Simulation summary

[WC] VNi in P4/nmm, (001) surface, 10.8 Å film: calculated VBM–CBM gap = 0.00 eV
[sX-LDA] LiCaGaF₆(11-20) surface in P312, 10.2 Å film: calculated VBM–CBM gap = 7.58 eV
[HSE] WIrRh, (010) film, about 9 Å thick (on the ordered crystal's own axes), with Co for the outermost Ir: calculated VBM–CBM gap = 0.00 eV
[HSE] Ti₄CuGa₅(110) surface in P4/m, 8.8 Å film: calculated VBM–CBM gap = 0.00 eV
[HISS] SrCO3 in Ama2, (110) surface, 8.0 Å film: calculated VBM–CBM gap = 6.15 eV
[HSE] SrAgIn(10-10) surface in P-62m, 20.2 Å film: calculated VBM–CBM gap = 0.00 eV
[HSE] In₄HfSn₂O₁₂ in P1: calculated VBM–CBM gap = 3.33 eV
[GGA-PBEsol] KIrS₂(11-20) surface in R-3m, 7.4 Å film: calculated VBM–CBM gap = 0.44 eV
[rVV10] TaBSe in R-3m: calculated VBM–CBM gap = 0.00 eV
[HSE] KSrBr₃(110) surface in Cmcm, 12.6 Å film: calculated VBM–CBM gap = 5.03 eV
[r²SCAN] BeGeN₂(100) surface in Pna2₁, 12.9 Å film (remark: doubtful: the cell isn't fully relaxed): calculated VBM–CBM gap = 1.72 eV; vs experiment: bulk BeGeN2 (Pmc21): band gap = 4.9 eV (powder, diffuse reflectance)
[HSE12] AlB3N4 in R3m: calculated VBM–CBM gap = 4.66 eV